At the r²SCAN level, Mn2CoAuGe2 (P-6m2) (remark: not the ground state; doubtful: it includes the strain energy of another functional's geometry) shows a formation energy of 0.00 eV per atom.
At the B3LYP level, Ge2HfN4 (Cc) (+1% biaxial strain in the (100) plane) shows a computed band gap of 3.04 eV.
According to PET-OMat-S (machine-learned potential), Sn2SiC3 (Cm) (remark: without LO-TO splitting) has a highest zone-center phonon frequency of 1410 cm⁻¹.
At the PBEsol level, NaScTe2 (I4/mcm) (remark: doubtful) shows a hole mass (harmonic mean over directions) of 0.530 m_e.
According to PBEsol, ZnSnO3 (R32) (remark: without LO-TO splitting) has a highest zone-center phonon frequency of 644 cm⁻¹.
At the GFN1-xTB (tight binding) level, wurtzite InN (-3% biaxial strain in the (10-10) plane) shows an energy relative to the unstrained cell of 12.70 meV/atom and a mean in-plane stress, positive in tension of -3.959 GPa.
According to PBE, HfZrGe2O8 (I-4) has a mean electron effective mass of 0.88 electron masses.
At the PBE0 level, Sc2InGaN4 (Pmmm) (remark: doubtful: the step to a band edge, which was taken from another method's bands, may not hold here) shows a computed smallest direct gap of 2.248 eV.
At the MACE-MPA-0+D3(BJ) (machine-learned potential) level, Rb2Ag2SiGeO6 (C2) shows a bulk modulus of 30 GPa.
According to PET-OMAD-S (machine-learned potential), BaSnF6 (R-3) (-0.75% biaxial strain in the (0001) plane) has a volume of 14.4 Å³ per atom.
According to PBE, CuAu-ordered GaAlN2 has a computed band gap of 2.87 eV.
According to r²SCAN, monoclinic Na2CO3 (+1% biaxial strain in the (010) plane) has a longest distance from Na to its first shell of neighbours of 3.199 Å and a strain normal to the (010) plane of -0.533 %.
At the PBE level, PbSb2O6-type SrSb2O6 (P-31m) (+1.5% biaxial strain in the (0001) plane) shows a static dielectric constant of 9.8.
According to LDA, Zn3S2Te (P3m1) (remark: without LO-TO splitting) has a highest zone-center phonon frequency of 361 cm⁻¹.
According to PBEsol, AgNiPdSn (Amm2) has a volume of 15.5 Å³ per atom.
When ZnCdSe2 (alloy, F-43m) is measured, the band gap is 2.1 eV (experimental value quoted from Adachi's 2009 compilation). At the HSE06 level, ZnCdSe2 (P3m1) shows a computed smallest direct gap of 1.647 eV.